DFT results

| Formula | Symmetry | Case | Theory | Result | experiment |
|---|---|---|---|---|---|
| SrP2 | P2_1/c | Te atom occupying a P lattice site (TeP) (site 2 of 3), 1 in 24 | r2SCAN+D3(BJ) | theoretical largest gap near EF 0.372 eV; theoretical HOMO-LUMO gap 0.000 eV | undoped SrP2 (P21/c): band gap = 1.3 eV (UV-vis spectroscopy) |
| VIr8 | - | (110)-oriented film, about 11 Å thick ({100} on the underlying cubic axes) | SOGGA | density of states within about 0.2 eV of the Fermi energy 1.097 states/eV per atom | - |